Simulation summary

formula  space group  system  functional  remark  result  experimental value
C2GeSi  #160  under 5 GPa pressure  DFT-PBEsol  without LO-TO splitting  ω_max(Γ) 954 cm⁻¹  -
CaFe2NSi2  #139  -  DFT-HSE06  -  lowest zone-centre optic mode frequency (negative when imaginary) 134.4 cm⁻¹  -
AsLu2O8P  #119  -  DFT (LDA)  -  cell volume per atom 11.7 Å3/atom  -
L12 Ni3Co  Pm-3m  -  DFT (LDA)  -  lowest zone-centre optic mode frequency (negative when imaginary) 219.4 cm⁻¹  -
Al3AsP2  #119  -  DFT (LDA)  doubtful: it includes the strain energy of another functional's geometry  E_f -0.56 eV per atom  -
CuFPSr  #129  in the SrCuAsF lattice  DFT (LDA)  -  electronic DOS in a window of about ±0.2 eV centered on the Fermi energy 0.359 states/eV per atom  -
hexagonal B2Ti  -  -  TM  -  cell volume per atom 8.4 Å3/atom  volume = 8.55 Å³/atom (diffraction)
B4InP4Sb  #82  -  PET-OMAD-S (machine-learned potential)  -  elastic stiffness coefficient c44 101.7 GPa; VRH Poisson's ratio 0.230; empirically predicted hardness HV 12.53 GPa; polycrystalline longitudinal elastic wave velocity vl 7.224 km/s; transverse acoustic velocity vT in polycrystalline form 4.277 km/s; Debye temperature from elastic wave velocities 574.8 K  -
SnTe  #166  (0001) biaxial strain, ε = +0.75%  r2SCAN+rVV10  -  εzz (z normal to the (0001) plane) -0.891 %  -
Al2Cu2GaNiTi3  #38  -  r2SCAN+rVV10  -  cell volume per atom 14.1 Å3/atom  -
Ag3BaGa  #107  -  DFT-PBEsol  -  cell volume per atom 23.2 Å3/atom  -
AgPt  #187  -  DFT-HSE06  -  electronic DOS in a window of about ±0.2 eV centered on the Fermi energy 0.309 states/eV per atom; ⟨vF⟩ 11.18 10⁵ m/s  -